Computed values

* MgAs$_{2}$O$_{6}$ (space group C2/m): GGA-PBEsol bulk modulus K 52 GPa
* ZrGeO$_{4}$ (space group Cmmm): HSE06 hybrid DFT formation energy per atom -2.58 eV atom⁻¹
* CdZn$_{4}$Se$_{2}$Te$_{3}$ (space group R3m): HSE06 hybrid DFT calculated E$_{g}$ (direct) 1.115 eV
* GdVO$_{4}$ (space group I4$_{1}$/amd): r2SCAN meta-GGA net magnetization 1.17 μB per atom
* A15 Nb3Sn (space group Pm-3n), +2% uniaxial strain along [111]: v2-sregTM density of states within about 0.2 eV of the Fermi energy 1.378 states/eV per atom
* Sc2InAl2N5 (space group R-3m), -3.6% biaxial strain in the (0001) plane: WC calculated E$_{g}$ (direct) 1.303 eV
* AlB2-type ScB$_{2}$ (space group P6/mmm): GGA-PBEsol density of states within about 0.4 eV of the Fermi energy 0.295 states/eV per atom, direction-averaged Drude plasma frequency 5.686 eV, ħω_p,ab 5.818 eV, c-axis Drude plasma frequency 5.412 eV, product of resistivity and electron mean free path, averaged over directions 9.602 10⁻¹⁶ Ω m², basal-plane ρλ 9.071 10⁻¹⁶ Ω m²
* BeMg$_{3}$Te$_{4}$ (space group I$\bar{4}$2m): MACE-MPA-0 (machine-learned potential) (remark: without LO-TO splitting) ω$_{max}$(Γ) 438 1/cm
* BaCu$_{2}$GeS$_{4}$ (space group P3$_{1}$21), at 2 GPa: HSE06 hybrid DFT calculated E$_{g}$ (direct) 2.577 eV [lab value: BaCu2GeS4 (P3121) at ambient pressure: band gap = 2.47 eV (powder)]
* In$_{2}$Ga$_{4}$AsP$_{3}$Bi$_{2}$ (space group C2): r²SCAN+rVV10 calculated VBM–CBM gap 0.00 eV
* SrAl$_{2}$Se$_{4}$ (space group I422), on the lattice of CaAl2Se4: PBE0 calculated E$_{g}$ (direct) 4.896 eV
* CsKAuP (space group Ama2), on the lattice of RbKAuP: DD-r²SCANH+SOC calculated E$_{g}$ (direct) 1.903 eV